First-principles data

Compound  Symmetry  System  experiment  Theory  Remark  Net moment [μB/atom]
CoNiGe  No. 156  lattice fixed to that of PdNiGe  -  DFT (r2SCAN)  -  0.48
Sr3Mn2O8  No. 166  lattice fixed to that of Ba3Mn2O8  -  PBEsol+U  -  0.31
WReS4  No. 187  -  -  DFT (PBE)  -  0.09
CoNi  P4/mmm  +1.5% biaxial strain in the (001) plane  unstrained CoNi (alloy, Fm-3m): saturation moment per atom = 1.235 μB (magnetic induction)  WC  -  1.11
Sc6Os7Ni16  No. 225  -  -  DFT (PBE)  -  0.00
TiVO4  No. 119  -  -  DFT (PBEsol)  -  0.16
Hf2CrN3  No. 139  -  -  DFT (PBE)  -  0.42
Cu3Zn2O5  R-3m  -  -  DFT (PBEsol)  -  0.04
Ba3FeGe5O14  No. 1  -  -  DFT (r2SCAN)  -  0.17
hexagonal MnSb  -  AFM stacking of FM (0001) layers  MnSb (P63/mmc): saturation moment per atom = 1.76 μB (extrapolated to 0 K)  DFT (PBE)  -  0.00
MnCu2S3O9  No. 2  -  -  PBE+U  -  0.27
Ca2MnO3F  No. 129  -  -  PBE+U  -  0.57
Gd3In4Si  No. 140  -  -  PBE+U  -  0.00
Hf2Zr2Ni2In5  No. 10  -  -  DFT (PBE)  -  0.00
CuFe2Se4  Fd-3m  -  -  DFT (r2SCAN)  -  0.40
TiNbO4  No. 115  at 5 gigapascals  -  DFT (PBE)  -  0.16
thiospinel CuRh4FeS8  -  -  -  DFT (LDA)  -  0.27
CoFe  Cmmm  +1.5% uniaxial strain along [001]  unstrained CoFe (ordered CsCl type, Pm-3m): saturation moment per atom = 2.5 μB (298 K, atomically ordered, approximate value)  DFT (LDA)  -  2.16
LaCuCoSn2  No. 129  -  -  DFT (PBE)  -  0.00
TaNbCo4  No. 216  AFM stacking of FM (001) layers  -  DFT (PBEsol)  -  0.00
Ba2CrSn2O8  No. 100  -  -  PBE+U  -  0.15
L12 Fe3Pt  -  +2% biaxial strain in (001), no Poisson relaxation  unstrained Fe3Pt (Cu3Au type, Pm-3m): saturation moment per atom = 2.24 μB (0 K, ordered state)  DFT (PBEsol)  -  2.14
Cr2TiS4  No. 12  +1% uniaxial deformation along [001]  -  DFT (PBEsol)  -  0.84
CoAl  P-3m1  -  -  PW91  -  0.00
Heusler MnRu2Si  -  +3% isotropic strain within the (001) plane  -  DFT (PBE)  -  0.75
Ni4TiSiO8  F-43m  -  -  RPBE  -  0.56
Ni2Ge  P63/mmc  on the lattice of Ni2In  -  DFT (LDA)  -  0.00
GeMn4O7  No. 173  -  -  DFT (r2SCAN)  -  0.00
Zn6MnO8  Fm-3m  -  -  WC  -  0.20
HfVTi2O8  No. 25  -  -  r2SCAN+D3(BJ)  -  0.08
W3MoCrN5  No. 156  -  -  LAK  doubtful  0.20
Mn2CoNiSb2  No. 160  -0.8% isotropic strain within the (11-20) plane  -  DFT (PBE)  -  1.17